Computed values

According to OFR2, HfNb3 [Fm-3m] has a N(E) within ~0.2 eV of E_F of 1.637 states/eV per atom and a mean magnitude of the group velocity on the Fermi surface of 4.509 10⁵ m/s.

According to MS2, cubic HgNaCs2F6 [Fm-3m, no. 225] (under 4 GPa) (remark: doubtful: the average over energy may be far from the value at the Fermi level itself, and can even change the other way) has a N(E) within ~0.2 eV of E_F of 0.832 states/eV per atom.

According to EV93, orthorhombic PtK2Se2 [Immm, no. 71] has an average ε_∞ of 5.495 and a directionally averaged long-wavelength refractive index of 2.344.

According to PBEsol+DMFT, WMoSi [Pmmn] has a maximum long-time d-shell magnetic moment in the paramagnetic phase of 0.106 μB, a largest instantaneous d-shell magnetic moment of 1.726 μB and a quasiparticle mass enhancement 1/Z of 1.089.

At the PBEsol level, WRuNi2 [I4/mmm] shows a transverse wave speed c_T in a polycrystalline solid of 3.038 km s⁻¹ and a Debye temperature from elastic constants of 437.7 K.

According to PBEsol, orthorhombic CuPdCa2N2 [Pmmm, no. 47] (remark: doubtful: it relaxed to a cell whose proportions differ from the given one's by over 8%) has a bulk elastic modulus of 104 GPa.

According to PBEsol, rhombohedral TiAg3F7 [R3m, no. 160] has a modulus of rigidity (Hill average) of 14.78 GPa, a Young's modulus (Voigt–Reuss–Hill average) of 41.55 GPa, a C11 of 88.86 GPa, a C12 of 57.44 GPa and a C13 of 66.57 GPa.

According to HSE06, cristobalite-type PNO [I212121, no. 24] (+2% isotropic strain within the (010) plane) has a calculated minimum direct band gap of 6.985 eV, an elastic strain energy of 5.619 meV atom⁻¹ and a mean biaxial stress (tension positive) of 3.814 GPa.

At the HSE06 level, AuZn [I41/amd] shows a calculated electronic band gap of 0.00 eV. When AuZn (CsCl type, Pm-3m) is measured, the band gap is 0 eV (a metal, no gap).

According to PBEsol, Cu2AlTlSe4 [I-4] (remark: without LO-TO splitting) has a highest phonon wavenumber at q = 0 (without LO–TO splitting) of 332 cm-1.

At the evGW0@r²SCAN level, monoclinic Ga2SeTe2 [Cc, no. 9] (-1.5% isotropic strain within the (010) plane) shows a calculated electronic band gap of 2.18 eV. When unstrained Ga2SeTe2 (defect zincblende with ordered vacancy planes, F-43m) is measured, the band gap is 1.22 eV (optical transmission and reflectance).

At the SevenNet-0 (machine-learned potential) level, SiGe2S6 [Fdd2] (remark: doubtful: it relaxed to a cell whose proportions differ from the given one's by over 8%) shows an enthalpy of formation of -0.46 eV atom⁻¹.

According to PBEsol, Y6MoO12 [R-3] (-3% uniaxial strain along [11-20]) has a static relative permittivity of 26.1.

According to PBEsol, VNiSi [C2/m] (on the lattice of TaNiSi) has a N(E) within ~0.2 eV of E_F of 0.827 states/eV per atom, a direction-averaged Drude plasma frequency of 2.907 eV and a mean ρ_0 × λ over crystal directions of 14.40 10⁻¹⁶ Ω m².

At the PBEsol level, cubic NbNa3Se4 [I-43m, no. 217] (remark: doubtful) shows a static relative permittivity of 14.3.

At the PBEsol+DMFT level, rhombohedral CoZrSi2 [R-3m, no. 166] shows a maximum long-time d-shell magnetic moment in the paramagnetic phase of 0.113 μB, a largest instantaneous d-shell magnetic moment of 1.313 μB and a quasiparticle mass enhancement 1/Z of 1.154.